BaMn2(PO4)2 in P-3 was studied in r²SCAN, where its calculated smallest direct gap equals 3.43 eV.
TlYbS2 in R-3m, No. 166 was studied in r²SCAN, where its volume equals 25.3 Å^3/atom.
Within HSE06, CsRbIn2F6 in F-43m, No. 216 is found to have a calculated smallest direct gap of 4.13 eV.
LiBePO4 in R3, No. 146 was studied in DD-r2SCANH, where its calculated band gap equals 10.78 eV.
Within r²SCAN, K4NiGe4 in I-4, No. 82 is found to have a net magnetic moment μ of 0.00 μB/atom.
Within r2SCAN+U, MgNi3O4 in Pm-3m, No. 221 is found to have a density of 5.99 g/cm3 and an energy above the convex hull of competing phases of -4 meV atom⁻¹.
Within HSE06, RbYO2 in R-3m, No. 166 is found to have a calculated smallest direct gap of 5.33 eV, a density of 5.02 g/cm3 and an energy above the convex hull of competing phases of -96 meV atom⁻¹.
Pa in R-3m, No. 166 was studied in optB86b-vdW, where its volume equals 24.8 Å^3/atom. In experiments on Pa (I4/mmm), the volume is 24.94 Å³/atom (diffraction).
Within r²SCAN, Cs2Pd3TlS2 in P-3m1, No. 164 is found to have a volume of 30.8 Å^3/atom.
Within HSE06, ZnGeF6 in Pnn2, No. 34 is found to have a ΔH_f of -2.52 eV/atom.
Cs5AuSn4 in I-4, No. 82 was studied in a learned potential, which relaxed it where DFT didn't, where its MLIP-optimized volume equals 46.42 Å^3/atom.
ScCr2F7 in C2/m, No. 12 was studied in r2SCAN+U, where its density equals 3.38 g/cm3 and its energy above the convex hull of competing phases equals 41 meV atom⁻¹.